DFT results

r²SCAN predicts that NbW3Mo2 (Amm2) (ε_[010] = +1.5%, uniaxial) has a unit-cell parameter a of 3.175 Å, a unit-cell parameter b of 4.584 Å, a lattice parameter c of 13.40 Å, a ρ of 14.24 g/cm3, an average nearest-neighbor distance of 2.724 Å and a minimum first-shell distance around Mo of 2.704 Å. GGA-PBEsol predicts that SrAl2ZrO6 (R32) (at 4 GPa) has a unit-cell parameter a of 5.238 Å, a lattice parameter c of 12.66 Å, a ρ of 5.446 g/cm3, an average nearest-neighbor distance of 1.947 Å, a minimum first-shell distance around Al of 1.847 Å and a maximum first-shell Al–neighbour separation r_max of 1.945 Å. GGA-PBEsol gives TaSi2CGe2 (P3m1) (at 12 GPa) (remark: doubtful: the cells may differ in a second way, such as a distortion that only some of them made, so their differences needn't come from the stated change) a unit-cell parameter a of 2.924 Å, a lattice parameter c of 11.46 Å, a ρ of 7.715 g/cm3, an average nearest-neighbor distance of 2.167 Å, a minimum first-shell distance around Ge of 2.358 Å and a maximum first-shell Ge–neighbour separation r_max of 2.657 Å. rev-vdW-DF2 predicts that WMoTe4 (P-3m1) has a unit-cell parameter a of 3.535 Å, a lattice parameter c of 28.18 Å, a ρ of 8.607 g/cm3 and an average nearest-neighbor distance of 2.734 Å. GGA-PBEsol gives BiFeO3 (BFO) (R3c) ((0001)-plane biaxial strain: +0.5%) (remark: not the ground state) a unit-cell parameter a of 5.487 Å, a lattice parameter c of 13.31 Å, a ρ of 8.981 g/cm3, an average nearest-neighbor distance of 2.035 Å, a minimum first-shell distance around Bi of 2.374 Å and a maximum first-shell Bi–neighbour separation r_max of 2.438 Å. In experiments on unstrained BiFeO3 (R3c), the density is 8.4 g/cm³. In experiments on unstrained BiFeO3 (rhombohedrally distorted perovskite, R3c), a = 5.58, c = 13.867 Å (bulk, hexagonal axes). GGA-PBEsol predicts that ordered Sc0.6In0.4N (R-3m) (external pressure of 8 GPa) has a unit-cell parameter a of 3.196 Å, a lattice parameter c of 38.40 Å, a ρ of 6.375 g/cm3, an average nearest-neighbor distance of 2.228 Å, a minimum first-shell distance around Sc of 2.208 Å and a maximum first-shell Sc–neighbour separation r_max of 2.239 Å. GGA-PBEsol gives CeZr (R-3m) ((0001)-plane biaxial strain: +0.5%) a unit-cell parameter a of 3.223 Å, a lattice parameter c of 16.04 Å, a ρ of 7.983 g/cm3, an average nearest-neighbor distance of 3.223 Å, a minimum first-shell distance around Ce of 3.223 Å and a maximum first-shell Ce–neighbour separation r_max of 3.258 Å. GGA-PBEsol gives ZrTaCu2 (P4mm) ((001)-plane biaxial strain: +2%) a unit-cell parameter a of 4.543 Å, a lattice parameter c of 9.169 Å, a ρ of 10.51 g/cm3, an average nearest-neighbor distance of 2.698 Å, a minimum first-shell distance around Cu of 2.644 Å and a maximum first-shell Cu–neighbour separation r_max of 3.342 Å. GGA-PBEsol predicts that YSc4In2N7 (R3m) has a unit-cell parameter a of 3.256 Å, a lattice parameter c of 54.98 Å, a ρ of 5.885 g/cm3, an average nearest-neighbor distance of 2.271 Å, a minimum first-shell distance around Y of 2.338 Å and a maximum first-shell Y–neighbour separation r_max of 2.363 Å. PBE+U gives NaLiNi2F7 (C2/m) a unit-cell parameter a of 12.60 Å, a unit-cell parameter b of 7.099 Å, a lattice parameter c of 7.529 Å and a lattice parameter β (conventional cell) of 126.5 deg. GGA-PBE gives VCoSi (Pnma) (-3% biaxial strain in the (100) plane) a unit-cell parameter a of 6.132 Å, a unit-cell parameter b of 3.456 Å, a lattice parameter c of 6.635 Å, a ρ of 6.518 g/cm3, an average nearest-neighbor distance of 2.299 Å and a minimum first-shell distance around Co of 2.202 Å. In the lab, VCoSi (Pnma) shows a = 5.954, b = 3.596, c = 6.856 Å (293 K, diffraction, on the paper's own axes). DFT-LDA predicts that NaMgP (P63mc) ((0001)-plane biaxial strain: +1.5%) has a unit-cell parameter a of 4.308 Å, a lattice parameter c of 8.981 Å, a ρ of 1.800 g/cm3, an average nearest-neighbor distance of 2.628 Å, a minimum first-shell distance around Mg of 2.514 Å and a maximum first-shell Mg–neighbour separation r_max of 2.514 Å. GGA-PBEsol predicts that KLaTi2O6 (P4/mmm) has a unit-cell parameter a of 5.521 Å, a lattice parameter c of 3.873 Å, a ρ of 5.201 g/cm3 and an average nearest-neighbor distance of 2.100 Å. r²SCAN gives Au9HgSn2 (C2) a unit-cell parameter a of 9.084 Å, a unit-cell parameter b of 5.217 Å, a lattice parameter c of 9.934 Å, a ρ of 16.26 g/cm3, an average nearest-neighbor distance of 2.887 Å and a lattice parameter β (conventional cell) of 106.5 deg. PBE+D3(BJ) gives Bi2Te3-type diindium tritelluride (R-3m) ((0001)-plane biaxial strain: +1.2%) a unit-cell parameter a of 4.337 Å, a lattice parameter c of 27.90 Å, a ρ of 6.712 g/cm3, an average nearest-neighbor distance of 2.964 Å, a minimum first-shell distance around Te of 2.920 Å and a maximum first-shell Te–neighbour separation r_max of 3.144 Å. Experimentally, In2Te3 (tetradymite type, R-3m) has a = 4.27, c = 29.65 Å (high-pressure phase). Experimentally, unstrained In2Te3 (F-43m) has a density of 5.78 g/cm³ (300 K). GGA-PBEsol gives TaMo2WAs6 (Cm) (ε_[010] = +1.5%, uniaxial) a unit-cell parameter a of 13.19 Å, a unit-cell parameter b of 3.318 Å, a lattice parameter c of 9.545 Å, a ρ of 9.625 g/cm3, an average nearest-neighbor distance of 2.527 Å and a minimum first-shell distance around W of 2.518 Å. GGA-PBE predicts that α-chromium metal (remark: doubtful) has a unit-cell parameter a of 2.849 Å, a ρ of 7.468 g/cm3 and an average nearest-neighbor distance of 2.467 Å. Experimentally, Cr (Im-3m) has a = 2.885 Å (α, cI2, 298 K) and a density of 7.19 g/cm³ (wrought metal). r²SCAN predicts that HfZrTi4N6 (C2/m) (ε_[001] = +2.4%, uniaxial) has a unit-cell parameter a of 15.88 Å, a unit-cell parameter b of 3.069 Å, a lattice parameter c of 5.469 Å, a ρ of 7.239 g/cm3, an average nearest-neighbor distance of 2.160 Å and a minimum first-shell distance around Zr of 2.245 Å. PBE+D3(BJ) predicts that NbMoS3Se (P3m1) ((0001)-plane biaxial strain: +2.4%) has a unit-cell parameter a of 3.329 Å, a lattice parameter c of 12.07 Å, a ρ of 5.218 g/cm3, an average nearest-neighbor distance of 2.471 Å, a minimum first-shell distance around Nb of 2.454 Å and a maximum first-shell Nb–neighbour separation r_max of 2.593 Å. rev-vdW-DF2 gives ordered PtS0.5Se1.5 (Cm) a unit-cell parameter a of 11.87 Å, a unit-cell parameter b of 3.734 Å, a lattice parameter c of 6.461 Å, a ρ of 9.115 g/cm3, an average nearest-neighbor distance of 2.479 Å and a lattice parameter β (conventional cell) of 123.0 deg. GGA-PBE gives Co2CuAl2 (R-3m) ((0001)-plane biaxial strain: -3.6%) a unit-cell parameter a of 2.588 Å, a lattice parameter c of 31.39 Å, a ρ of 6.441 g/cm3, an average nearest-neighbor distance of 2.482 Å and a maximum first-shell Co–neighbour separation r_max of 2.588 Å. GGA-PBE predicts that Li2MnAg2Ge3 (Pn-3m) has a unit-cell parameter a of 6.457 Å. GGA-PBEsol gives Al3P2As (P3m1) a unit-cell parameter a of 3.917 Å, a lattice parameter c of 9.595 Å, a ρ of 2.836 g/cm3, an average nearest-neighbor distance of 2.382 Å, a minimum first-shell distance around Al of 2.369 Å and a maximum first-shell Al–neighbour separation r_max of 2.454 Å. PBE+D3(BJ) gives VSnS4 (P2/m) (remark: not the ground state) a unit-cell parameter a of 5.418 Å, a unit-cell parameter b of 3.437 Å, a lattice parameter c of 6.276 Å, a ρ of 4.234 g/cm3, an average nearest-neighbor distance of 2.411 Å and a lattice parameter β (conventional cell) of 90.64 deg. GGA-PBEsol predicts that ordered Hf0.5Zr0.5Se2 (R-3m) ((0001)-plane biaxial strain: +1.5%) has a unit-cell parameter a of 5.022 Å, a lattice parameter c of 17.72 Å, a ρ of 7.538 g/cm3, an average nearest-neighbor distance of 2.652 Å, a minimum first-shell distance around Hf of 2.631 Å and a maximum first-shell Hf–neighbour separation r_max of 2.913 Å. GGA-PBEsol predicts that AuCuPdSn (P3m1) has a unit-cell parameter a of 4.064 Å, a lattice parameter c of 5.101 Å, a ρ of 11.05 g/cm3 and an average nearest-neighbor distance of 2.530 Å. PBE+U predicts that CdMn3Rh8O16 (P-4m2) has a unit-cell parameter a of 6.199 Å and a lattice parameter c of 8.774 Å. GGA-PBEsol gives YPd3Ge (P4mm) ((001)-plane biaxial strain: +2%) a unit-cell parameter a of 4.075 Å, a lattice parameter c of 5.454 Å, a ρ of 8.817 g/cm3, an average nearest-neighbor distance of 2.509 Å, a minimum first-shell distance around Y of 2.985 Å and a maximum first-shell Y–neighbour separation r_max of 3.547 Å. GGA-PBEsol gives InGa5PSb5 (Pmm2) a unit-cell parameter a of 4.282 Å, a unit-cell parameter b of 4.284 Å, a lattice parameter c of 18.23 Å, a ρ of 5.477 g/cm3 and an average nearest-neighbor distance of 2.603 Å. GGA-PBEsol gives Sn5Ge3 (P-43m) a unit-cell parameter a of 6.226 Å, a ρ of 5.584 g/cm3 and an average nearest-neighbor distance of 2.683 Å. r²SCAN predicts that Ge2Sb2Te5 (GST-225) (Cm) has a unit-cell parameter a of 13.60 Å, a unit-cell parameter b of 6.083 Å, a lattice parameter c of 9.576 Å, a ρ of 5.957 g/cm3, an average nearest-neighbor distance of 2.818 Å and a lattice parameter β (conventional cell) of 133.7 deg. As measured, Ge2Sb2Te5 (trigonal, P-3m1) has a density of 6.441 g/cm³ (X-ray density). PBE+U predicts that GdZnGe (P63/mmc) has a unit-cell parameter a of 4.261 Å and a lattice parameter c of 16.05 Å.